Simulation summary

At the r2SCAN+rVV10 level, a two-dimensional (2D) nanosheet of ordered GeS0.5Te0.5 (Pmc21) (2 layers) (remark: doubtful) shows a mean electron mass of 0.54 electron masses.
At the HSE06 level, titanium at the manganese position in a sheet of MnAsSe4 (16.7% Ti) shows a net spin moment of the cell of 12.83 μB and a largest spin moment on one atom of 3.367 μB.
At the MS-PBEl level, the HfTaAg(101) surface (P4/nmm) (12.8 Å film) (remark: doubtful: it includes the strain energy of another functional's geometry) shows a surface energy of 2.0 J/m².
According to r2SCAN, the Mg2ScSn3(100) surface (Cmmm) (9.0 Å film) has a surface energy of 0.7 J/m².
At the HSE06 level, a two-dimensional (2D) nanosheet of Sb2SeTe2 (C2/m) (2 layers) shows a theoretical band gap of 0.5 eV. In experiments on bulk Sb2SeTe2 (alloy, R-3m), the band gap is 0.24 eV (300 K, infrared transmission).
At the HISS level, the (010) surface of Ti2CoNiSi2 (Pmc21) (20.7 Å film) (remark: doubtful: it includes the strain energy of another functional's geometry) shows a surface energy of 2.9 J/m².
At the PET-OMat-S (machine-learned potential) level, ScAgZn2 (F-43m) (remark: without LO-TO splitting) shows a top optical phonon of 225 cm⁻¹.
At the HSE12s level, zinc at the platinum position (4-fold site) in Pt2Si (P31m) (1 in 18) shows a density of states within about 0.4 eV of the Fermi level of 0.102 states/eV per atom.
At the vdW-DF3-opt1 level, Ba6Mg2In (Fmmm) shows a density of states within about 0.2 eV of the Fermi level of 1.019 states/eV per atom.
At the r2SCAN level, chlorine at the fluorine position in InCdGaF6 (P312) (1 in 18) shows a theoretical widest gap near the Fermi level of 2.976 eV and a theoretical gap between filled and empty levels of 2.976 eV.
According to r2SCAN+D4, a two-dimensional (2D) nanosheet of rhombohedral InSe (2 layers) has an ionization potential of 5.9 eV.
According to PBEsol, ZrNiB4 (Cmmm) has a density of states within about 0.4 eV of the Fermi level of 0.299 states/eV per atom, a shear modulus (Hill average) of 167.2 GPa, a Young's modulus (Hill average) of 411.6 GPa, a Poisson's ratio (Hill average) of 0.231, a longitudinal speed of sound in a polycrystal of 8.827 km/s and a transverse speed of sound in a polycrystal of 5.224 km/s.
At the PBEsol level, the NaIrS2(10-10) surface (P-3m1) (9.4 Å film) shows a surface energy of 0.9 J/m².
At the PBEsol level, Ni3Sn-type MoRh3 shows a density of states within about 0.4 eV of the Fermi level of 0.790 states/eV per atom.
According to r2SCAN+SOC, Pt substituting for Cu in L10 AuCu (P4/mmm) (1 in 16) has a density of states within about 0.4 eV of the Fermi level of 0.292 states/eV per atom.
At the r2SCAN level, a neutral vacancy on the aluminum sublattice (site 2 of 3) in Rh4PtAl5 (P4/mmm) (40-atom cell) shows a density of states within about 0.4 eV of the Fermi level of 0.292 states/eV per atom.
At the HSE06 level, Al substituting for Ga in In2GaP3 (P21) (1 in 4) shows a theoretical widest gap near the Fermi level of 1.771 eV and a theoretical gap between filled and empty levels of 1.771 eV.
According to PBEsol, a film with its surfaces parallel to the (11-20) planes of InAl2NAs2 (about 8 Å thick (on the ordered crystal's own axes), with P for the outermost As) has a theoretical smallest direct gap of 0.900 eV.
According to PET-OMat-S (machine-learned potential), CoPt2Pd (R-3m) (remark: without LO-TO splitting) has a top optical phonon of 248 cm⁻¹.
According to HSE06, chromium at the molybdenum position in Cr3Si-type Mo3Al (1 in 24) has a density of states within about 0.4 eV of the Fermi level of 0.372 states/eV per atom.
At the r2SCAN level, germanium at the bismuth position (site 1 of 2) in SiBi4Se7 (P-3m1) (1 in 12) (remark: doubtful: the moment doesn't fit the electron count, so bands are partly filled on this k-mesh) shows a theoretical widest gap near the Fermi level of 0.408 eV and a theoretical gap between filled and empty levels of 0.000 eV.
At the HSE06 level, the ordered CdSn0.5Si0.5P2(100) surface (I-4) (14.4 Å film) shows a theoretical band gap of 1.6 eV.
At the HSE06 level, lithium at the silver position in AgAlTe2 (I-42d) (1 in 8) shows a theoretical widest gap near the Fermi level of 2.231 eV and a theoretical gap between filled and empty levels of 2.231 eV. When undoped AgAlTe2 (chalcopyrite, I-42d) is measured, the band gap is 2.27 eV (direct).
At the HSE06 level, silver at the palladium position in half-Heusler DyPdBi (1 in 8) (remark: doubtful: it includes the strain energy of another functional's geometry) shows a substitution energy of -10.0 eV.
According to EV93, the (11-20) surface of GeHfO3 (R3m) (8.6 Å film) has an ionization potential of 5.5 eV.
According to PBEsol+SOC, the BaPt2Al2(100) surface (P4/nmm) (11.1 Å film) has a theoretical band gap of 0.0 eV.
According to LDA, the ZrSb(010) surface (Cmcm) (10.4 Å film) has a work function of 4.8 eV.
At the TM level, antimony at the selenium position (site 4 of 5) in Zr2Pt3Se10 (P-3m1) (1 in 30) shows a density of states within about 0.4 eV of the Fermi level of 0.202 states/eV per atom.
According to PET-MAD-S 1.6+D3(BJ) (machine-learned potential), Sr3TaN3 (Cmcm) has a volume of 20 Å³ per atom.
At the r2SCAN level, ordered In0.5Ga0.5Te0.75S0.25 (Fmm2) shows a theoretical band gap of 0.0 eV.
According to r2SCAN+SOC, a neutral vacancy on the tungsten sublattice (site 1 of 2) in VW3Cr2B4 (C2) (30-atom cell, from the pure elements) (remark: doubtful: it includes the strain energy of another functional's geometry) has a defect formation energy of 2.9 eV.
According to PET-OMat-S (machine-learned potential), the C54-TiSi2(110) surface (6.2 Å film) has a surface energy of 1.9 J/m².